| Formula | Symmetry | System | Theory | Remark | Result | measured |
|---|---|---|---|---|---|---|
| CSi<sub>7</sub> | P3m1, No. 156 | at 3 GPa | MEAM (force field) | - | atomic volume 17.0 Å^3/atom | - |
| Cu<sub>7</sub>MgS<sub>6</sub>Se<sub>2</sub> | P3m1, No. 156 | - | PBEsol | - | formation energy from the elements -0.31 eV atom⁻¹ | - |
| Ni<sub>2</sub>FePt | R3m, No. 160 | - | PET-OMat-S (machine-learned potential) | - | atomic volume 12.6 Å^3/atom | - |
| CuPt<sub>2</sub> | I4/mmm, No. 139 | - | PBE | - | atomic volume 14.4 Å^3/atom | - |
| Ti3HfCN3 | R3m | +4.5% biaxial strain in the (0001) plane | r²SCAN | - | strain perpendicular to the (0001) plane -2.681 % | - |
| Al<sub>4</sub>P<sub>3</sub>As | Amm2, No. 38 | - | PBE | - | average electron effective mass 0.31 m0 | - |
| TlInSe2 | I4/mcm | - | LDA | - | density ρ 7.680 g/cm³; mean distance to the closest neighbouring atom 2.780 Å; lattice parameter along the a axis 7.842 Å; lattice parameter c 6.711 Å; ⟨d<sub>NN</sub>⟩ (In site, 4-fold coordination) 2.595 Å | density = 7.18 g/cm³ (tetragonal, single crystal, 293 K), a = 8.064, c = 6.833 Å (diffraction) |
| GeSSe | - | sheet | PBE | - | formation energy from the elements -0.15 eV atom⁻¹ | - |
| AlN | Fm-3m, No. 225 | +3.6% shear strain between [001] and [110] | r²SCAN | - | calculated lowest direct bandgap 5.977 eV | AlN (F-43m): smallest direct gap = 5.93 eV (film, spectroscopic ellipsometry) |
| PbGe<sub>3</sub>S<sub>4</sub> | Cm, No. 8 | - | HSE06@PBE | - | calculated energy gap 1.02 eV | - |
| LiPd<sub>3</sub> | Pm-3m, No. 221 | on the lattice of Pd3Sn | PET-OMAD-S (machine-learned potential) | - | lowest ω<sub>opt</sub>(Γ) (< 0 if imaginary) 119.4 1/cm | - |
| Ga<sub>2</sub>In<sub>2</sub>Se<sub>3</sub>Te | - | 2D sheet | PBE | doubtful | E<sub>vac</sub> − E<sub>CBM</sub> 4.05 eV | - |